* rhombohedral perovskite LaCoO3: HSE calculated Eg 2.66 eV [lab value: band gap 0.6 eV (rhombohedral distorted perovskite)]
* diaspore (AlO(OH)) (Pnma, orthorhombic): HSE calculated Eg 7.74 eV
* Ag2Se (Cmcm, orthorhombic): HSE calculated Eg 0.00 eV [lab value: Ag2Se (P212121): band gap 0.15 eV]
* InSe (R-3m, rhombohedral): HSE06 with spin-orbit coupling calculated Eg 1.63 eV [lab value: InSe (phase not stated): band gap 1.32 eV (0 K)]
* Mg2SnO4 (Pnma, orthorhombic): HSE calculated Eg 3.74 eV
* Cu4TiTe4 (I-42m, tetragonal): r²SCANh calculated Eg 1.58 eV
* Rb2CaZrO4 (Pbcm, orthorhombic): HSE calculated Eg 5.44 eV
* HfMo6S14I4Br2Cl6 (C2/m): HSE calculated Eg 2.76 eV
* Ca4Ti3O10 (Pbca, orthorhombic): HSE calculated Eg 4.03 eV
* Ge8AsTe (Cmc2_1, orthorhombic): HSE calculated Eg 0.87 eV
* Ca3V2O8 (C2/m, monoclinic): r²SCAN calculated Eg 3.88 eV [lab value: Ca3V2O8 (R3c): optical gap 3.5 eV (fundamental absorption boundary, optical absorption)]
* Zn9O8(OH)F (P1, triclinic): HSE06+D3 calculated Eg 2.50 eV
* Li2BeO2 (P2_1/c, monoclinic): r²SCAN calculated Eg 6.55 eV
* Li2SbAsO6 (R3, rhombohedral): evGW0 calculated Eg 6.51 eV
* SrAg2O4 (P4_2/mmc, tetragonal): HSE calculated Eg 2.38 eV
* Sr3Ga2O6 (I4/mmm, tetragonal): HSE calculated Eg 2.86 eV
* Mn3MoN4 (Pmn2_1, orthorhombic): HSE calculated Eg 2.60 eV
* KCu15InGa8Al7Te32 (P1, triclinic): HSEsol calculated Eg 1.21 eV
* CaGeO3 garnet: HSE calculated Eg 4.58 eV
* Mg2Al2Te2SeS2 (P-3m1, trigonal): HSE calculated Eg 2.68 eV
* HgCd4ZnTe2Se4 (C2, monoclinic): r²SCAN+rVV10 calculated Eg 0.72 eV
* MgO2 (Pa-3, cubic), start: r²SCAN: GW (G₀W₀@r²SCAN) calculated Eg 8.15 eV [lab value: MgO2 (Pa-3): optical gap 4.41 eV (nanostructure, UV-Vis absorption)]
* Y2ThSiON4 (Cmc2_1, orthorhombic): HSE calculated Eg 2.96 eV
* Sr3Mn2TiO9 (P-3m1, trigonal): HSE calculated Eg 2.80 eV